Computed values

crystal & symmetry & method & remark & result & experiment \\
\hline
tetragonal Rb$_{2}$NbSCl$_{5}$ & I4mm, no. 107 & DFT (r2SCAN) & - & r2SCAN gap without the coupling 2.06 eV & - \\
orthorhombic Ta$_{4}$NbMo$_{3}$ intermetallic & Pmmm, no. 47 & DFT (r2SCAN) & - & elastic constant (C44) 82.0 GPa; elastic constant (C55) 50.8 GPa; elastic constant (C66) 38.8 GPa & - \\
monoclinic Pd$_{4}$BiAs (palladium bismuth arsenide) & P2$_{1}$/m, no. 11 & DFT (r2SCAN) & - & electrons per atom (filled shells, Pd 4d) 9.3; band centre from the Fermi level (filled shells, Pd 4d) -2.94 eV; electrons per atom (filled shells, Bi 6s) 1.8; band centre from the Fermi level (filled shells, Bi 6s) -11.00 eV; electrons per atom (filled shells, Bi 6p) 3.2; band centre from the Fermi level (filled shells, Bi 6p) -3.61 eV & - \\
monoclinic Cs$_{2}$ReO$_{2}$F$_{4}$ & C2/m, no. 12 & DFT (r2SCAN) & - & site moments (Re) 0.43 μB; site moments (O) -0.04 μB; site moments (F) 0.05 μB & - \\
orthorhombic NbNi$_{2}$B$_{4}$ (niobium nickel boride) & Immm, no. 71 & DFT (r2SCAN) & - & field gradient Vzz (Nb) -4.86 ×10²¹ V/m²; field gradient's asymmetry (Nb) 0.30; quadrupole coupling size (Nb) 37.6 MHz; highest NQR line (Nb) 6.22 MHz; field gradient Vzz (Ni) -3.43 ×10²¹ V/m²; field gradient's asymmetry (Ni) 0.84 & - \\
K2TlBi & Pbcm & r2SCAN+rVV10 & - & plasma frequency 0.78 eV; rms Fermi velocity 1.66 ×10⁵ m/s; resistivity times mean free path 158 ×10⁻¹⁶ Ω m²; lowest plasma frequency 0.39 eV; highest plasma frequency 0.98 eV; resistivity times mean free path along best axis 108 ×10⁻¹⁶ Ω m² & - \\
monoclinic CuPd$_{2}$F$_{6}$ (copper palladium fluoride) & C2/c, no. 15 & r2SCAN+rVV10 & - & nearest neighbours (Cu–F) 1.89 Å; nearest neighbours (Pd–F) 1.98 Å & - \\
monoclinic Tl$_{3}$CeSm$_{2}$S$_{6}$ (thallium cerium samarium sulfide) & C2/m, no. 12 & hybrid DFT (HSE06) & 4f levels left out & calculated least direct gap 2.70 eV & - \\
rhombohedral P & - & r2SCAN+rVV10 & metallic, and in good metals electrons carry most of the heat & electronic thermal conductivity by Wiedemann Franz at 300 K (r2SCAN) 19 W/(m K); bulk over shear modulus 0.98; longitudinal sound speed 7.01 km/s; transverse sound speed 4.61 km/s; mean sound speed 5.05 km/s; Debye temperature 599 K; minimum lattice thermal conductivity 1.4 W/(m K) & P (Cmce): Debye temperature 306 K (single crystal, calorimetric, relaxation calorimetry) \\
cubic K$_{4}$NaU$_{3}$O$_{12}$ (potassium sodium uranium oxide) & Im$\bar{3}$m, no. 229 & DFT (r2SCAN) & - & magnetic moment 0.05 μB/atom & - \\
rhombohedral HgCd$_{3}$Cl$_{8}$ (mercury cadmium chloride) & R$\bar{3}$m, no. 166 & r2SCAN+rVV10 & - & energy above hull 8 meV/atom; cohesive energy 2.54 eV/atom; density 4.57 g/cm³; formation energy with spin-orbit coupling -1.270 eV/atom & - \\
orthorhombic Sr$_{4}$AlGe$_{3}$ (strontium aluminum germanide) & Pmm2, no. 25 & DFT (r2SCAN) & - & shear modulus 29.9 GPa; Young's modulus 71.8 GPa; Poisson ratio 0.20; density 4.14 g/cm³; hydrostatic bulk modulus 39.8 GPa; universal anisotropy index 0.14 & - \\